Calculated properties

PBEsol run on TiHfPb2O6 (Pmm2, no. 25), (100)-plane biaxial strain: +1% finished: a-axis lattice constant = 3.986 Å, b lattice parameter = 8.015 Å, cell parameter along the c axis = 4.221 Å, ρ = 9.072 g/cm3, avg. NN distance r_NN = 2.043 Å, minimum distance from Pb to its nearest neighbors = 2.494 Å
HSEsol run on Cu2SBr2 (Pmmm, no. 47) finished: calculated bandgap energy = 0.0 eV
LDA run on VMnPSb (P3m1, no. 156), under 2 GPa finished: net magnetic moment μ = 0.4 μB per atom
HSE06@PBE run on bismuth selenide, two-dimensional (2D) nanosheet finished: calculated bandgap energy = 1.4 eV
optB88-vdW run on CrLiNaO4 (Cmcm, no. 63) finished: V/N = 13 A^3/atom
r2SCAN run on gold(I) iodide, two-dimensional (2D) nanosheet (remark: doubtful: it relaxed to a cell whose proportions differ from the given one's by over 8%) finished: average in-plane Young's modulus of the sheet = 9.18 N/m
LDA run on Pt2CsSe3 (R-3m, no. 166), +2% biaxial strain in (10-10), no Poisson relaxation finished: calculated lowest direct bandgap = 0.904 eV
revTPSS run on Sn3Ge4Si3 (Cm), +3% biaxial strain in the (11-20) plane finished: V/N = 27 A^3/atom
LDA run on ordered InP0.75Sb0.25 (Amm2, no. 38), ε_[010] = +1.2%, uniaxial finished: E_strain = 0.968 meV/atom, σ (uniaxial, tension positive) = 0.954 GPa
LDA run on Cs2ZrF4Br2 (P4/mmm), +2% uniaxial strain along [001] (remark: doubtful) finished: electronic DOS g(E_F) = 0.411 states/eV per atom
PBEsol run on Nowotny–Juza lithium zinc nitride finished: calculated bandgap energy = 0.7 eV [experiment: band gap 1.91 eV (at an unstated temperature)]
LDA run on BeBrCl (Ima2, no. 46), +2% uniaxial deformation along [001], cell otherwise fixed finished: calculated bandgap energy = 5.5 eV
SevenNet-l3i5 (machine-learned potential) run on ZrW2HfSi4 (Pm) (remark: doubtful: it relaxed to a cell whose proportions differ from the given one's by over 8%; without LO-TO splitting) finished: highest-frequency Γ mode without LO–TO splitting = 453 cm⁻¹
WC run on ordered Si0.5Ge0.5 (P-6m2, no. 187) finished: V/N = 21 A^3/atom
PBE+D3 run on Ga2TeSe (P3m1), at 6 GPa finished: calculated bandgap energy = 0.2 eV [experiment: GaTe0.5Se0.5 (alloy, monoclinic, C2/m): band gap 1.8 eV (nanostructure, photoluminescence)]
PBE run on molybdenum phosphide (P-6m2, no. 187) finished: direction-averaged ρλ = 11.24 10⁻¹⁶ Ω m², product of resistivity and electron mean free path in the ab plane = 12.78 10⁻¹⁶ Ω m², out-of-plane (c-axis) ρλ product = 9.063 10⁻¹⁶ Ω m², VRH Poisson's ratio = 0.243, longitudinal wave speed c_L in a polycrystal = 7.432 km s⁻¹, transverse acoustic velocity v_T in polycrystalline form = 4.329 km s⁻¹